DFT results

With PET-OMat-S (machine-learned potential), we obtain for orthorhombic TiNiSi (Pnma) an E_f of -0.82 eV atom⁻¹.

With SCAN, we obtain for a 2D sheet of AlBP2 an E_vac − E_CBM of 3.53 eV.

Calculations on GeTi2SnO8 (R3m) with GGA-PBEsol yield a volume per atom of 24.5 Å3/atom.

Calculations on a 2D sheet of CdI2-type HfSe2 (thickness of 5 layers) with PBE+D3(BJ) yield an E_vac − E_CBM of 5.09 eV.

With PET-OMat-S (machine-learned potential), we obtain for the neutral V(Br) defect (6-fold site) in LiCsBr2 (P4/nmm) (vs. pure elements, 32 atoms/cell) an E_form of 3.68 eV.

Calculations on the neutral V(Mn) defect in a sheet of MnPS3 (supercell of 30 atoms) with GGA-PBE (remark: not the ground state) yield an E_vac − EF of 5.53 eV.

Calculations on Ti2BiNaO6 (C2/m) with GGA-PBE yield an E_f of -2.39 eV atom⁻¹.

Calculations on TiGe3As4O2 (P1) with MACE-MPA-0 (machine-learned potential) yield a volume per atom of 23.5 Å3/atom.

With PBE0, we obtain for the neutral Sc(Cd) defect in Sc2CdO4 (Fd-3m) (supercell of 28 atoms) (remark: doubtful) a total spin magnetic moment of the cell of 0.000 Bohr magnetons and a largest on-site spin moment of 0.000 Bohr magnetons.

Calculations on NiFeB(010) surface (Ima2) (10.0 Å thick film) with LDA (remark: doubtful: it includes the strain energy of another functional's geometry) yield an E_surf of 3.47 J/m^2.

Experimentally, the (110) surface of W (Im-3m) has a work function of 5.25 eV ((110) face, clean surface before Cs exposure). With LDA+SOC, we obtain for the (110) surface of W (Im-3m) (8.9 Å film) an E_vac − EF of 5.14 eV.

With GGA-PBEsol, we obtain for Al2Co3GeO8 (Imm2) a lattice constant a of 5.565 Å, a b-axis length of 5.801 Å and a cell parameter along the c axis of 8.305 Å.

Calculations on the Pd(Ag) defect (12-fold site) in Sn2InAu2Ag3 (Pm) (8.33% Pd-doped) with GGA-PBEsol (remark: doubtful) yield a mean density of states in a window of roughly ±0.4 eV centred on EF of 0.322 states/eV per atom.

Calculations on the Sc(Nb) defect in Nb2CP MAX phase (sublattice concentration 1/16) with r²SCAN yield a lattice constant a of 3.309 Å, a cell parameter along the c axis of 11.56 Å, an average of the 3 shortest interatomic distances from the doping site of 2.270 Å and a lattice volume change on a per-atom basis of 0.438 %.

With GGA-PBEsol, we obtain for CrTiSb2(10-10) surface (P-3m1) (10.5 Å thick film) a magnetic moment per atom of 0.66 Bohr magnetons per atom.

With GGA-PBE, we obtain for the (110) surface of L10 CoPt (P4/mmm) (5.6 Å film) an E_vac − EF of 4.97 eV.

With r2SCAN+D3(BJ), we obtain for a sheet of 1T-PtSe2 (P-3m1) (1 layer) a cleaving energy of 0.43 J/m^2.

With r²SCAN, we obtain for a 2D sheet of InS (P63/mmc) (1L) an E_vac − E_CBM of 4.33 eV.

Calculations on Al2PSb (Pmm2) with PET-OMat-S (machine-learned potential) yield a volume per atom of 25.1 Å3/atom.

Calculations on the Ge(As) defect (site 1 of 4) in Ga5PAs4 (Cm) (sublattice concentration 1/20) with r²SCAN (remark: doubtful) yield an energy of substitution of 1.41 eV.

Calculations on a 2D sheet of Bi4S3Te3 with GGA-PBE yield a lattice constant a of 4.243 Å, a b-axis length of 7.357 Å and a thickness between the outermost atoms of 7.367 Å.

With r²SCAN, we obtain for the neutral V(O) defect (site 9 of 9) in YLa5O9 (Cm) (vs. pure elements, 30 atoms/cell) (remark: doubtful: it includes the strain energy of another functional's geometry) an E_form of 6.88 eV.

Experimentally, NaI (Fm-3m) has a = 6.473 Å (rocksalt, 298 K). With GGA-PBEsol, we obtain for B1 NaI a lattice constant a of 6.405 Å.

Calculations on the neutral V(Ge) defect (site 2 of 7) in Ge7Si3 (P1) (supercell of 30 atoms) with GGA-PBE (remark: doubtful) yield a total spin magnetic moment of the cell of 0.117 Bohr magnetons and a largest on-site spin moment of 0.006 Bohr magnetons.

With r²SCAN, we obtain for the In(Mo) defect in MoWS4 (R3m) (sublattice concentration 1/4) (remark: doubtful: it includes the strain energy of another functional's geometry) an energy of substitution of 5.50 eV.

With GGA-PBE, we obtain for C49 TiSi2(001) surface (8.9 Å thick film) a mean density of states in a window of roughly ±0.2 eV centred on EF of 0.344 states/eV per atom.

Calculations on TaScSrBaO6 (F-43m) with LDA yield a Debye temperature derived from elastic moduli of 563.5 K.

With GGA-PBE, we obtain for GaAlO3 (R-3) a frequency of the highest optical mode at Γ in the computed cell of 674.2 1/cm and a mixing energy relative to Al2O3 and Ga2O3 in the R-3 structure of 17.46 meV/atom.

With HSE06@PBE, we obtain for Ga3P2As(110) surface (Cmc21) (7.6 Å thick film) an IP of 5.79 eV.

Calculations on the (010) surface of SnGe2Te3 (Cm) (6.5 Å film) with HSE06 yield a theoretical VBM–CBM gap of 0.93 eV.

When NiMoP (P-62m) is measured, a = 5.861, c = 3.704 Å (diffraction). With GGA-PBEsol, we obtain for NiMoP (P-62m) a lattice constant a of 5.794 Å and a cell parameter along the c axis of 3.708 Å.

Calculations on Co2ZnSn (P4/mmm) with GGA-PBE (remark: doubtful: it includes the strain energy of another functional's geometry) yield an E_f of 0.07 eV atom⁻¹.